Simulation summary

| Crystal | Space group | Case | Functional | Remark | Result | measured |
|---|---|---|---|---|---|---|
| CeCuGe | P63/mmc | +1.6% (0001) biaxial strain, out-of-plane dimension fixed | HSE06 | - | density of states within about 0.2 eV of the Fermi level 0.121 states/eV per atom; spin polarisation near the Fermi level 42.82 %; largest spin moment on one atom 1.002 μB; energy relative to the unstrained cell 7.446 meV/atom; mean in-plane stress, positive in tension 3.329 GPa | unstrained CeCuGe (P63/mmc): ordered moment = 1.11 μB (for Ce, 1.5 K, neutron powder diffraction) |
| Mg2Y2Au2AgZn | P-4m2 | - | rVV10 | - | density of states within about 0.2 eV of the Fermi level 0.637 states/eV per atom | - |
| Sr2PtP | Amm2 | - | LDA | - | density of states within about 0.2 eV of the Fermi level 0.569 states/eV per atom; mean Fermi velocity 3.087 10⁵ m/s | - |
| Pb3Si2 | R-3m | with the lattice vectors of Sn3Si2 | LDA | - | density of states within about 0.2 eV of the Fermi level 0.102 states/eV per atom | - |
| rock-salt ScS | Fm-3m | +3.6% uniaxial strain along [110] | PBEsol | - | density of states within about 0.2 eV of the Fermi level 0.505 states/eV per atom; mean Fermi velocity 7.318 10⁵ m/s; energy relative to the unstrained cell 8.068 meV/atom; uniaxial stress, positive in tension 4.139 GPa | - |
| CoPd7 | Fm-3m | - | PBEsol | doubtful | density of states within about 0.2 eV of the Fermi level 1.698 states/eV per atom | - |
| LuO3 | Cmcm | ε_biax = +1% in the (001) plane | r2SCAN+rVV10 | - | density of states within about 0.2 eV of the Fermi level 1.087 states/eV per atom; energy relative to the unstrained cell 0.868 meV/atom; mean in-plane stress, positive in tension 1.306 GPa | - |
| L21 ZrRu2Sn | - | ε_biax = -1% in the (001) plane | LDA | - | density of states within about 0.2 eV of the Fermi level 0.114 states/eV per atom | - |
| Ta2ZrCN2 | P3m1 | - | LDA (VWN) | - | density of states within about 0.2 eV of the Fermi level 0.401 states/eV per atom | - |
| V5Ga | Cmmm | - | r2SCAN | - | density of states within about 0.2 eV of the Fermi level 0.952 states/eV per atom | - |
| tin sesquisulfide | R-3m | - | r2SCAN | - | density of states within about 0.2 eV of the Fermi level 0.238 states/eV per atom | - |
| CuPt | P4/mmm | - | r2SCAN+SOC | - | density of states within about 0.2 eV of the Fermi level 0.905 states/eV per atom | - |